Computed values

DFT (LDA) gives Mo3Pb in #223 a volume per atom of 16.5 Å3/atom.
rVV10 gives Al3AsInP2Sb in #38 a volume per atom of 25.2 Å3/atom.
BEEF-vdW gives AtClH8N2 in #216 (at 1.5 gigapascals) a volume per atom of 12.1 Å3/atom.
DFT-r2SCAN predicts that Si5C3Ge2 in I-4m2 has a volume per atom of 13.9 Å3/atom.
MACE-MPA-0 (machine-learned potential) predicts that CuNi5 in #123 has a volume per atom of 11.1 Å3/atom.
HSE12s gives L12 TiAl3 in Pm-3m (+1% uniaxial strain along [110]) a volume per atom of 15.5 Å3/atom.
DFT-r2SCAN gives BeSe in P42/mnm a volume per atom of 18.1 Å3/atom.
As measured, Ca2O7P2 (P41) has a volume of 12.27 Å³/atom (diffraction). MACE-MPA-0 (machine-learned potential) predicts that Ca2O7P2 in #12 has a volume per atom of 13.5 Å3/atom.